r2SCAN run on monoclinic ordered Cd₀.₂₅Hg₀.₇₅S₀.₂₅Se₀.₇₅ [Pm] finished: average volume per atom = 28 Å³ per atom
SOGGA run on rhombohedral AgGeP [R3m] finished: average volume per atom = 21 Å³ per atom
PET-OMat-S (machine-learned potential) run on hexagonal yttrium monoxide [P6₃/mmc] finished: average volume per atom = 14 Å³ per atom
r2SCAN+D3(BJ) run on tetragonal MnLaAs [P4/nmm] (remark: doubtful) finished: average volume per atom = 22 Å³ per atom
MACE-MPA-0 (machine-learned potential) run on tetragonal SrSiP [P4/nmm] finished: average volume per atom = 26 Å³ per atom
HSE06 run on trigonal PtRh₂Ru₃ [P3m1] finished: average volume per atom = 14 Å³ per atom
bond-order (force field) run on wurtzite cadmium selenide [P6₃mc], (101̄0) in-plane biaxial strain of -1% finished: average volume per atom = 27 Å³ per atom [experiment: unstrained CdSe (P63mc): volume 28.05 Å³/atom (diffraction)]
r2SCAN run on cubic Mg₂Ca₆C [Fm3̄m] finished: average volume per atom = 32 Å³ per atom
rSCAN run on ZnAg3 [Pm-3m] finished: average volume per atom = 16 Å³ per atom
rev-vdW-DF2 run on hexagonal AuScGe [P6₃mc] finished: average volume per atom = 19 Å³ per atom [experiment: volume 18.34 Å³/atom (diffraction)]
HSE06 run on rhombohedral In₃Al₄P₄Bi₃ [R3m] finished: average volume per atom = 28 Å³ per atom
PBEsol run on MoIrPt [I4mm] finished: average volume per atom = 15 Å³ per atom